Simulation summary

Crystal	Space group	System	Method	Remark	Result	lab value
orthorhombic IGZO	Imma	-	PBE	-	V/N 12.2 Å³/atom	-
hexagonal FeMnP	-	-	LDA	-	N(E) within ~0.4 eV of E_F 0.739 states/eV per atom; spin polarization around the Fermi energy -54.83 %; largest single-site spin moment (m_max) 2.664 μ_B	FeMnP (Pnma): ordered moment = 2.6 μB (for Mn)
cubic strontium titanate	-	-	PET-OMAD-S (machine-learned potential)	-	V/N 11.8 Å³/atom	volume = 11.91 Å³/atom (diffraction)
orthorhombic TaGaCd2P4	Pmm2	Ge substituting for P (GeP) (next to 2 Cd and 2 Ta), 1 out of 16	PBE0	-	theoretical largest energy gap near the Fermi level 0.948 eV; theoretical highest occupied to lowest unoccupied eigenvalue gap 0.948 eV; largest single-site spin moment (m_max) 0.140 μ_B	-
monoclinic NbTaBi2O8	Pm	-	PBEsol	-	theoretical band gap 2.07 eV	-
4H-silicon carbide	P63mc	P substituting for C (PC) (site 2 of 2), doped at 1 in 16, biaxially strained by -1% in the (0001) plane	PW91	doubtful: it includes the strain energy of another functional's geometry	substitution energy E_sub 3.28 eV	-
cubic OsRb2Br6(111) surface	Fm-3m	film thickness 17.9 Å	CHGNet 0.3.0 (machine-learned potential)	-	surface formation energy 0.03 J/m^2	-
cubic Mg4Te3S	Pm-3m	-	PBEsol	doubtful: the cell and its end members may not have kept one structure	MgTe–MgS mixing energy (Fm-3m endmembers as reference) 96.90 meV per atom	-